Calculated properties

Ni substituting for Pd (14-fold site) in MgYPd5P2 in P4/mmm (1 in 20) was studied in r2SCAN, where its DOS within ~0.4 eV of EF equals 0.264 states/eV per atom.

Ni3CoFe(100) surface in I4mm (6.1 Å film) was studied in PET-OMat-S (machine-learned potential), where its surface energy σ equals 2.43 J/m^2.

Within PBEsol, a Pb_Ga center in GaAgBaGe2 in I-4m2 (1 in 5) is found to have a ΔE_sub of 0.66 eV.

platinum monoboride in R-3m was studied in HSE06, where its DOS within ~0.4 eV of EF equals 0.150 states/eV per atom.

Within r²SCAN+D3(BJ), P substituting for Se (site 2 of 4) in Ta7Se12 in C2/m (1 in 24) is found to have a DOS within ~0.4 eV of EF of 0.473 states/eV per atom.

Within r²SCAN+rVV10, a neutral V_B center in B2AsP in P-4m2 (32-atom cell, from the pure elements) (remark: doubtful: it includes the strain energy of another functional's geometry) is found to have a formation energy E_f of 3.41 eV.

A neutral Au vacancy (7-fold site) in SrAu3Sn3 in Pmmn (28-atom cell) was studied in PBEsol, where its DOS within ~0.4 eV of EF equals 0.352 states/eV per atom.

Within PBEsol, a P_O center (1-fold site) in orthorhombic divanadium pentoxide in Pmmn (1 in 20) is found to have a total spin moment per cell of 5 μ_B and a largest single-site spin moment (m_max) of 0.881 μ_B.

Within v2-sregTM, a (001) film of Mg2YNi (about 12 Å thick (on the ordered crystal's own axes), with In for the outermost Mg) is found to have a DOS within ~0.2 eV of EF of 0.762 states/eV per atom.

A neutral C vacancy in Hf3GaC in Cmcm (30-atom cell) was studied in SCAN+rVV10, where its DOS within ~0.4 eV of EF equals 0.583 states/eV per atom.

An Au_Sn center in SnTi3 in Pm-3m (1 in 8) was studied in SOGGA11, where its DOS within ~0.4 eV of EF equals 1.459 states/eV per atom.

Within r2SCAN, a neutral Ca_Pt center in Pd2Pt2Ca2P3 in I-4m2 (36-atom cell) is found to have a DOS within ~0.4 eV of EF of 0.337 states/eV per atom.

A neutral Zr vacancy (site 2 of 3) in Zr3Nb2CN4 in Cm (30-atom cell) was studied in PBEsol, where its DOS within ~0.4 eV of EF equals 0.295 states/eV per atom.

Be substituting for Cr in A15 Cr3Rh in Pm-3n (1 in 24) was studied in r2SCAN (remark: doubtful), where its lattice parameter a equals 4.745 Å, its ⟨dNN⟩ (dopant site, 14-fold coordination) equals 2.741 Å and its relative change in mean atomic volume equals 10.18 %.

A neutral Pt_Nb center (site 2 of 2) in a sheet of Nb2SnPtS8 (36-atom cell) was studied in r2SCAN, where its vacuum work function equals 5.84 eV.

A (10-10)-cut slab of Cd2MgS3 (about 10 Å thick ({211} on the underlying cubic axes), with Mn for the outermost Cd) was studied in PBEsol, where its electron affinity χ equals 4.53 eV.

Within r2SCAN, a (010)-cut slab of niobium hemicarbide (about 8 Å thick, with Ti for the outermost Nb) is found to have a DOS within ~0.2 eV of EF of 0.668 states/eV per atom.

Within PET-OMat-S+D3(BJ) (machine-learned potential), BiAu4Na2Rb6Sb3 in Cm is found to have an E_f of -0.40 eV/atom.

As4O2SeS3 in Cm was studied in r²SCAN+rVV10, where its electron effective mass equals 0.50 m0.

Co3Si(100) surface in I4/mmm (5.3 Å film) was studied in HSE06, where its theoretical bandgap energy equals 0.00 eV. In experiments on bulk Co3Si (phase not stated), the band gap is 0 eV (metallic, no gap).

Within SG4, Ga4In3Ge2(10-10) surface in P-62m (12.5 Å film) (remark: doubtful: it includes the strain energy of another functional's geometry) is found to have a surface energy σ of 0.65 J/m^2.

Within HSE12s, AgBa2O4(001) surface in I4/mmm (6.4 Å film) (remark: doubtful: it includes the strain energy of another functional's geometry) is found to have a surface energy σ of 0.47 J/m^2.

Within r2SCAN, In3Mg4 in P6_3/m is found to have a lattice parameter a of 8.367 Å and a length of lattice vector c of 5.306 Å.

Ta substituting for Hf in GeHfO3 in R3m (1 in 9) was studied in HSE06, where its ΔE_sub equals 3.43 eV.

Within r2SCAN, a Rh_Co center (next to 8 Co and 4 Cu) in CuNi4Co3 in P4mm (16.7% Rh) is found to have a DOS within ~0.4 eV of EF of 0.933 states/eV per atom, a spin polarization near EF of -69.40 %, a total spin moment per cell of 16.23 μ_B and a largest single-site spin moment (m_max) of 2.090 μ_B.

ZrPtIn in F-43m was studied in HSE06 (remark: doubtful: it includes the strain energy of another functional's geometry), where its E_f equals -0.86 eV/atom.

Co3FeGe in Cmcm was studied in r2SCAN, where its lattice parameter a equals 4.003 Å, its cell length b equals 14.27 Å, its length of lattice vector c equals 4.009 Å, its crystal density equals 8.851 g/cm^3, its mean distance to the closest neighbouring atom equals 2.446 Å and its closest atom–atom distance equals 2.443 Å.

Within HISS, strontium zincate(10-10) surface in P3_121 (11.4 Å film) is found to have a theoretical bandgap energy of 4.11 eV. As measured, SrZnO2 (Pnma) has a band gap of 3.95 eV (nanostructure, optical absorption edge).

Within HSE06+D3(BJ), a nanosheet of CoMn2O6 in P-31m (2 layers) is found to have a magnetic moment per atom of 0.78 μB per atom.

Within HSE06, a Ru_Ti center in gamma-titanium monoaluminide (12.5% Ru) is found to have a DOS within ~0.4 eV of EF of 0.527 states/eV per atom.

A Si_Ga center in GaIr3Y2 in P6_3/mmc (1 in 6) was studied in PBEsol, where its DOS within ~0.4 eV of EF equals 0.581 states/eV per atom.

An In_Mg center in RhZrMg in P4/nmm (1 in 18) was studied in r²SCAN+SOC, where its DOS within ~0.4 eV of EF equals 0.567 states/eV per atom.